Benchmark for RbCr(C2O4)2·2H2O (C2/m)

Volume. Calculations give 12.25 Å³/atom with r2SCAN+U and 12.24 Å³/atom with r2SCAN. Measurements give 12.22 Å³/atom (293 K, diffraction).